First-principles data

Calculations on monoclinic InGa2Al3P6 (space group Cm, No. 8) (under uniaxial strain of +1.6% in the [001] direction) with HSE06@PBE yield a theoretical smallest direct gap of 2.436 eV.
Calculations on monoclinic InGaO3 (space group Cm, No. 8) ((001)-plane biaxial strain: +2.4%) with PBE yield a mean electron mass of 0.18 electron masses.
With HSE06@PBE, we obtain for hexagonal MgSe (space group P63mc, No. 186) a theoretical band gap of 3.42 eV. Measurements on MgSe (zinc blende, F-43m) find a band gap of 4.05 eV (300 K).
Calculations on HfZrSiGeO8 (space group I-4m2) with HSE06@PBE yield a theoretical band gap of 6.59 eV.
With r2SCAN+rVV10, we obtain for gray As (under uniaxial strain of +2.4% in the [1-100] direction) a theoretical band gap of 0.00 eV. In the lab, unstrained As (amorphous) shows a band gap of 1.18 eV (300 K).
Calculations on trigonal CoZnTe2 (space group P3m1, No. 156) with MACE-MPA-0 (machine-learned potential) yield a shear modulus (Hill average) of 14.55 GPa, a Young's modulus (Hill average) of 38.84 GPa, an elastic constant C11 of 54.02 GPa, an elastic constant C12 of 32.12 GPa, an elastic constant C13 of 24.23 GPa and an elastic constant C33 of 88.09 GPa.
Calculations on tetragonal Sn3Zn2S5 (space group I4/mmm, No. 139) with PBEsol yield a lowest optical phonon at the zone centre (negative if imaginary) of -125.7 cm⁻¹.
Calculations on rhombohedral FeNi2TeO6 (space group R3, No. 146) with PBE (remark: not the ground state) yield a net moment of 0.81 μB per atom.
With PBE, we obtain for hcp Pd (space group P63/mmc, No. 194) ((10-10)-plane biaxial strain: +1%) a volume of 15.5 Å³ per atom. Experiment gives unstrained Pd (Fm-3m) a volume of 14.71 Å³/atom (diffraction).
Calculations on orthorhombic SrH2 ((001)-plane biaxial strain: -2.4%) with WC yield a mean electron mass of 0.54 electron masses.
Calculations on rhombohedral GeC (space group R-3m, No. 166) (under 4.5 GPa) with GFN1-xTB (tight binding) (remark: doubtful: it relaxed to a cell whose proportions differ from the given one's by over 8%) yield a volume of 16.1 Å³ per atom.
With r2SCANh, we obtain for tetragonal RuGa3 (space group P42/mnm, No. 136) a theoretical smallest direct gap of 1.426 eV.